With r²SCAN+SOC, we obtain for zinc at the gallium position (next to 2 N) in As3Ga4N in Amm2 (1-in-16 replacement) a density of states within about 0.4 eV of the Fermi energy of 0.155 states/eV per atom.
Calculations on the (010) surface plane of LiAlSe2 (lithium aluminum diselenide) in Pna21 (film 16.5 angstroms in thickness) with revTPSS yield an electron affinity of 3.05 eV.
With SevenNet-l3i5 (machine-learned potential), we obtain for neutral interstitial gold in Au2Ga2Y in I4/mmm (25-atom supercell, elemental reference states) an energy of formation of 1.01 eV.
Calculations on a neutral indium vacancy (next to 9 In) in CoIn8 in P31m (27-atom supercell) with r²SCAN+rVV10 yield a density of states within about 0.4 eV of the Fermi energy of 0.546 states/eV per atom.
With vdW-DF2, we obtain for a neutral hydrogen interstitial defect in AgAu6Sn in P-6m2 (24-atom supercell) a density of states within about 0.4 eV of the Fermi energy of 0.267 states/eV per atom.
Calculations on phosphorus at the germanium position in Al2GeS in I-42d (1-in-8 replacement) with optB88-vdW yield a calculated widest band gap in the vicinity of the Fermi level of 1.225 eV and a calculated HOMO-LUMO gap of 0.000 eV.
With HSE06+D3(BJ), we obtain for iodine at the tellurium position in Se3TeZn4 in Pmm2 (1-in-4 replacement) (remark: doubtful: it includes the strain energy of another functional's geometry) a ΔE_sub of 0.78 eV.
Calculations on CInSc2Y in P4/mmm with optB86b-vdW yield a density of states within about 0.4 eV of the Fermi energy of 0.359 states/eV per atom.
Calculations on a neutral tantalum antisite on the hafnium site (next to 6 Te) in Hf2Se3TaTe3 in P3m1 (36-atom supercell) with vdW-DF3-opt2 yield a density of states within about 0.4 eV of the Fermi energy of 0.394 states/eV per atom.
With AM05, we obtain for yttrium at the scandium position (9-fold site) in N2Sc4Te3 in Pnma (1-in-16 replacement) a calculated widest band gap in the vicinity of the Fermi level of 0.987 eV and a calculated HOMO-LUMO gap of 0.987 eV.
With DFT-HSE06, we obtain for the (110) surface plane of Ga2Pd2PtRh in Pmc21 (film 10.8 angstroms in thickness) a vacuum work function of 4.66 eV.
Calculations on Co2CuZr2 in P4/mbm with DFT-r2SCAN yield a volume per atom of 15.3 Å^3/atom.
Calculations on the (110) surface of La2PAs in P4/mmm (12.1 Å film) with DFT-r2SCAN yield an ionisation energy of 3.82 eV.
With SG4, we obtain for Ba2Cu2S5Th in C2/m a calculated widest band gap in the vicinity of the Fermi level of 0.816 eV and a calculated HOMO-LUMO gap of 0.816 eV. Measurements on it find a band gap of 1.86 eV (single crystal, single-crystal optical measurement).
Calculations on Nb4W5 in I4/mmm with DFT-PBEsol yield a volume per atom of 16.4 Å^3/atom.
Calculations on the (100) surface of Zr2PtGa2 in P4/mbm (6.5 Å film) with DFT-HSE06 (remark: doubtful: it includes the strain energy of another functional's geometry) yield an E_surf of 2.07 J/m^2.
With DFT-HSE06, we obtain for Bi substituting for Sn in Sc5Sn3 in P63/mcm (1 in 12) a density of states within about 0.4 eV of the Fermi energy of 0.500 states/eV per atom.
Calculations on Ga2MgRu in P21/c with DFT-r2SCAN yield a volume per atom of 16.4 Å^3/atom.
Calculations on S substituting for Cl (site 1 of 2) in Rb2ReFCl5 in I4mm (1 in 20) with B3LYP yield a calculated widest band gap in the vicinity of the Fermi level of 2.217 eV, a calculated HOMO-LUMO gap of 2.217 eV, a total magnetic moment per cell of 9 Bohr magnetons and a highest spin moment of any atom of 1.625 Bohr magnetons.
With DFT-r2SCAN, we obtain for a neutral iridium antisite on the ruthenium site (site 4 of 5) in IrRu in Cm (30-atom supercell, Ir-rich conditions) an energy of formation of 0.00 eV.
Calculations on Se substituting for P (next to 1 Al and 3 Ga) in Ga4AlP2Sb3 in Cm (1 in 6) with r²SCAN+D3(BJ) (remark: doubtful) yield a total magnetic moment per cell of 0.375 Bohr magnetons and a highest spin moment of any atom of 0.034 Bohr magnetons.
With DFT-r2SCAN, we obtain for carbon at the phosphorus position (next to 1 Ga and 3 In) in Ga2InP3 in Pmn21 (1-in-12 replacement) a ΔE_sub of 2.92 eV.
Calculations on Cr3Si4 in I4/mmm with PET-OMat-S (machine-learned potential) yield a min. optical phonon freq. at Γ (imag. as negative) of 185.1 cm⁻¹.
With r²SCAN+rVV10, we obtain for antimony at the sulfur position (6-fold site) in PbS2Sn in R3m (1-in-14 replacement) a ΔE_sub of 1.58 eV.